Calculated properties

- Ba3 Hf1 O9 Zr2 [Cmmm, #65], -3% biaxial strain in the (001) plane: HSE06@PBE calculated minimum direct band gap 5.289 eV
- ordered CuGa<sub>0.5</sub>Al<sub>0.5</sub>Se<sub>2</sub> [I-4, #82], -1.5% uniaxial strain along [100]: GLLB-SC calculated minimum direct band gap 1.714 eV
- Cd1 Ge1 Mn1 O4 [Imma, #74], +2.4% biaxial strain in the (001) plane: DFT (PBEsol) calculated minimum direct band gap 0.266 eV
- LaScO3 [R-3c], on the lattice of LaLuO3: PW91 calculated minimum direct band gap 3.731 eV [experiment: unstrained LaScO3 (Pnma): band gap 6.0 eV (onset of optical conductivity)]
- ordered InSe<sub>0.75</sub>S<sub>0.25</sub> [P3m1, #156]: GW (G₀W₀@PBE) calculated minimum direct band gap 1.063 eV
- vacancy-ordered double perovskite rubidium chloroplatinate: DFT-LDA calculated minimum direct band gap 1.548 eV
- Cu2 S2 Sr1 [I4/mmm, #139]: r2SCAN meta-GGA calculated minimum direct band gap 1.441 eV
- ordered Mg<sub>0.5</sub>Cd<sub>0.5</sub>WO<sub>4</sub> [P2, #3], on the lattice of MgZnW2O8: DFT (PBEsol) calculated minimum direct band gap 3.118 eV